With DFT (PBE), we obtain for fcc Y (space group Fm-3m) a K0 of 39 GPa. As measured, Y (hexagonal, P63/mmc) has a bulk modulus of 41.2 GPa. Calculations on rhombohedral Y2ScGaN4 (space group R-3m, #166) with MACE-MPA-0 (machine-learned potential) yield a K0 of 175 GPa. With DFT-LDA, we obtain for simple cubic arsenic a K0 of 88 GPa. When As (R-3m) is measured, the bulk modulus is 59 GPa. Calculations on trigonal FeCoNi (space group P3m1, #156) with MEAM (force field) yield a K0 of 200 GPa. When FeCoNi (alloy, Fm-3m) is measured, the bulk modulus is 177 GPa (from single-crystal sound velocities).